Compound, Space group, System, Method, Remark, Result, experiment
Zn2SnGeO6, R3, -, GGA-PBEsol, -, lattice constant a 5.154 Å; lattice constant c 13.57 Å; density 6.670 g/cm³; mean distance to the nearest neighbour 1.945 Å, -
Ga3Al2InN6, P31m, -, GGA-PBEsol, -, lattice constant a 5.568 Å; lattice constant c 5.198 Å; density 5.496 g/cm³; mean distance to the nearest neighbour 1.931 Å, -
alpha-gallium sesquioxide, R-3c, -, GGA-PBEsol, -, lattice constant a 5.006 Å; lattice constant c 13.46 Å; density 6.394 g/cm³; mean distance to the nearest neighbour 1.932 Å; shortest distance from Ga to another atom 1.932 Å, "a = 4.982, c = 13.433 Å (powder), density = 6.44 g/cm³ (corundum, calculated from unit cell)"
TlCdVF7, Cmcm, -, PBE+U, -, lattice constant a 6.754 Å; lattice constant b 10.96 Å; lattice constant c 8.401 Å, -
sodium magnesium trifluoride, Pnma, -, GGA-PBEsol, -, lattice constant a 5.495 Å; lattice constant b 7.654 Å; lattice constant c 5.348 Å; density 3.080 g/cm³; mean distance to the nearest neighbour 2.044 Å; shortest distance from Mg to another atom 1.983 Å, "a = 5.486, b = 7.66, c = 5.354 Å (250 K, diffraction, on the paper's own axes), density = 3.058 g/cm³ (neighborite, perovskite type, Pcmn, X-ray density)"
BaCd2S3, Cmmm, -, GGA-PBEsol, -, lattice constant a 5.199 Å; lattice constant b 15.07 Å; lattice constant c 4.139 Å; density 4.693 g/cm³; mean distance to the nearest neighbour 2.626 Å, -
MnNbS4, Amm2, -, rev-vdW-DF2, -, lattice constant a 11.75 Å; lattice constant b 3.292 Å; lattice constant c 5.590 Å; density 4.240 g/cm³; mean distance to the nearest neighbour 2.384 Å; shortest distance from Nb to its first shell of neighbours 2.457 Å, -
Ti4NbN5, C2/m, -, GGA-PBE, -, lattice constant a 10.06 Å; lattice constant b 3.026 Å; lattice constant c 7.436 Å; density 5.979 g/cm³; mean distance to the nearest neighbour 2.113 Å; β of the conventional cell 119.6 °, -
HfTi2VS8, Pmmm, biaxially strained by +1% in the (100) plane, GGA-PBE, -, lattice constant a 3.426 Å; lattice constant b 8.446 Å; lattice constant c 8.489 Å; density 3.933 g/cm³; mean distance to the nearest neighbour 2.395 Å; shortest distance from Ti to its first shell of neighbours 2.363 Å, -
Fe3Co2Ni7, P-4m2, biaxially strained by -1.2% in the (001) plane, GGA-PBEsol, -, lattice constant a 3.459 Å; lattice constant c 10.50 Å; density 9.200 g/cm³; mean distance to the nearest neighbour 2.446 Å; shortest distance from Co to its first shell of neighbours 2.446 Å; longest distance from Co to its first shell of neighbours 2.459 Å, -
TaSnS2Se2, P3m1, -1.6% biaxial strain in the (0001) plane, PBE+D3(BJ), -, lattice constant a 3.519 Å; lattice constant c 11.97 Å; density 6.749 g/cm³; mean distance to the nearest neighbour 2.556 Å; shortest distance from Sn to its first shell of neighbours 2.546 Å; longest distance from Sn to its first shell of neighbours 2.649 Å, -
Pt2Pd2GeSi3, Pm, at a pressure of 10 GPa, r²SCAN, -, lattice constant a 5.529 Å; lattice constant b 3.514 Å; lattice constant c 5.983 Å; density 10.86 g/cm³; mean distance to the nearest neighbour 2.417 Å; shortest distance from Pt to its first shell of neighbours 2.403 Å, -
HfSi3C4, P3m1, -, r²SCAN, -, lattice constant a 3.179 Å; lattice constant c 21.29 Å; density 5.540 g/cm³; mean distance to the nearest neighbour 1.931 Å, -
α-elemental gallium, -, biaxially strained by +1% in the (100) plane, GGA-PBEsol, "doubtful: the k-mesh, or the interpolation on it, may be too coarse", lattice constant a 4.480 Å; density 5.933 g/cm³; mean distance to the nearest neighbour 2.502 Å; shortest distance from Ga to its first shell of neighbours 2.502 Å; longest distance from Ga to its first shell of neighbours 2.771 Å; strain normal to the (100) plane -1.495 %, "Ga (Cmce): a = 4.521, b = 7.662, c = 4.527 Å (293 K, on the paper's own axes); unstrained Ga (Cmce): density = 5.9 g/cm³ (298 K, rounded value)"
lanthanum gadolinium oxide, P3m1, biaxially strained by -2% in the (0001) plane, GGA-PBE, -, lattice constant a 3.769 Å; lattice constant c 6.209 Å; density 7.481 g/cm³; mean distance to the nearest neighbour 2.349 Å; shortest distance from La to its first shell of neighbours 2.326 Å; longest distance from La to its first shell of neighbours 2.621 Å, -
InAlAsP, Pmm2, -, GGA-PBE, -, lattice constant a 4.107 Å; lattice constant b 4.137 Å; lattice constant c 5.846 Å; density 4.140 g/cm³; mean distance to the nearest neighbour 2.476 Å; shortest distance from As to its first shell of neighbours 2.485 Å, -
La3Ni3Zn, Cmcm, -, GGA-PBE, -, lattice constant a 4.272 Å; lattice constant b 10.26 Å; lattice constant c 13.59 Å, -
CdIn2GeO6, P-6m2, -, r²SCAN, -, lattice constant a 3.494 Å; lattice constant c 12.42 Å; density 6.456 g/cm³; mean distance to the nearest neighbour 1.991 Å, -
Cd3Zn3S5Se, Pmm2, at 8 GPa, GGA-PBEsol, -, lattice constant a 3.590 Å; lattice constant b 5.167 Å; lattice constant c 10.91 Å; density 6.338 g/cm³; mean distance to the nearest neighbour 2.493 Å; shortest distance from Se to its first shell of neighbours 2.583 Å, -
Ag3AuI4, P3m1, -, PBE+D3(BJ), -, lattice constant a 4.400 Å; lattice constant c 14.64 Å; density 6.954 g/cm³; mean distance to the nearest neighbour 2.863 Å; shortest distance from Ag to its first shell of neighbours 2.869 Å; longest distance from Ag to its first shell of neighbours 2.974 Å, -
Cd5SeTe4, I4/mmm, +2% uniaxial strain parallel to [110], GGA-PBEsol, -, lattice constant a 4.227 Å; lattice constant c 29.59 Å; density 7.234 g/cm³; mean distance to the nearest neighbour 2.890 Å; shortest distance from Cd to its first shell of neighbours 2.789 Å; longest distance from Cd to its first shell of neighbours 3.071 Å, -
Mn2FeO3, P-3m1, -, GGA-PBE, -, lattice constant a 3.117 Å; lattice constant c 7.541 Å; density 5.595 g/cm³; mean distance to the nearest neighbour 2.194 Å, -
SnZnO2, P4mm, -, rev-vdW-DF2, -, lattice constant a 3.925 Å; lattice constant c 13.35 Å; density 5.233 g/cm³; mean distance to the nearest neighbour 2.118 Å, -
TaWMoP3, Amm2, +1.2% uniaxial strain parallel to [100], GGA-PBEsol, -, lattice constant a 3.253 Å; lattice constant b 3.223 Å; lattice constant c 16.78 Å; density 10.45 g/cm³; mean distance to the nearest neighbour 2.466 Å; shortest distance from W to its first shell of neighbours 2.458 Å, -
lanthanum orthotantalate, P-4m2, at a pressure of 4.5 GPa, GGA-PBEsol, -, lattice constant a 3.581 Å; lattice constant c 5.615 Å; density 8.852 g/cm³; mean distance to the nearest neighbour 2.152 Å; mean distance from the La site to its 8 nearest neighbours 2.427 Å, -
Na3Bi, Fm-3m, -, GGA-PBEsol, -, lattice constant a 7.602 Å; density 4.203 g/cm³; mean distance to the nearest neighbour 3.292 Å, "Na3Bi (hexagonal, P63/mmc): density = 3.7 g/cm³ (calculated density)"
Sr2ZrNbO6, P4/mmm, at 3 GPa, GGA-PBE, -, lattice constant a 4.092 Å; lattice constant c 8.192 Å; density 5.512 g/cm³; mean distance to the nearest neighbour 2.201 Å; shortest distance from Sr to its first shell of neighbours 2.880 Å; longest distance from Sr to its first shell of neighbours 2.910 Å, -
W6MoN7, Cm, -, GGA-PBE, -, lattice constant a 7.628 Å; lattice constant b 2.867 Å; lattice constant c 13.21 Å; density 14.91 g/cm³; mean distance to the nearest neighbour 2.179 Å; β of the conventional cell 90.56 °, -
PrVO3, Pm-3m, -, GGA-PBEsol, -, lattice constant a 3.802 Å; density 7.247 g/cm³; mean distance to the nearest neighbour 2.058 Å, "a = 3.89 Å (diffraction); PrVO3 (perovskite, Pnma): density = 6.759 g/cm³ (from unit-cell volume)"
AgPb4O4Cl, P4/n, -, rev-vdW-DF2, -, lattice constant a 8.252 Å; lattice constant c 6.301 Å; density 8.019 g/cm³; mean distance to the nearest neighbour 2.296 Å; shortest distance from Pb to its first shell of neighbours 2.242 Å; longest distance from Pb to its first shell of neighbours 2.290 Å, "a = 8.197, c = 6.257 Å (diffraction)"
2H-tungsten(IV) selenide, P6_3/mmc, -, PBE+D3(BJ), -, lattice constant a 3.281 Å; lattice constant c 12.79 Å; density 9.522 g/cm³; mean distance to the nearest neighbour 2.536 Å; shortest distance from Se to its first shell of neighbours 2.536 Å; longest distance from Se to its first shell of neighbours 2.536 Å, "a = 3.28, c = 12.98 Å (hexagonal), density = 9 g/cm³ (hexagonal)"
In2Al4N3Sb3, P3m1, at a pressure of 2 GPa, r2SCAN+rVV10, -, lattice constant a 3.190 Å; lattice constant c 24.65 Å; density 5.692 g/cm³; mean distance to the nearest neighbour 2.258 Å; shortest distance from Sb to its first shell of neighbours 2.801 Å; longest distance from Sb to its first shell of neighbours 3.190 Å, -